With r²SCAN+rVV10, we obtain for infinite-layer SrFeO2 (P4/mmm) a maximum local magnetic moment of 3.29 μ_B, a spontaneous magnetization of 0.00 T and an energy advantage of parallel spin alignment over the best alternative arrangement of -135 meV per magnetic atom. As measured, SrFeO2 (P4/mmm) has an ordered moment of 3.6 μB (for Fe, at 10 K, by neutron diffraction, on a powder).